Computed values

Task: estimate the PBE result for tetragonal VAu4 (I4/m) (-2.4% biaxial strain in the (110) plane).
Answer: average DOS within approximately ±0.2 eV of the Fermi level 0.890 states/eV per atom, near-E_F spin polarization 67.50 %, maximum local spin moment 1.826 μ_B and mean in-plane stress σ_∥ (positive = tensile) -3.520 GPa
Experiment gives unstrained VAu4 (I4/m) an ordered moment of 1 μB (for V, pulsed-field magnetization).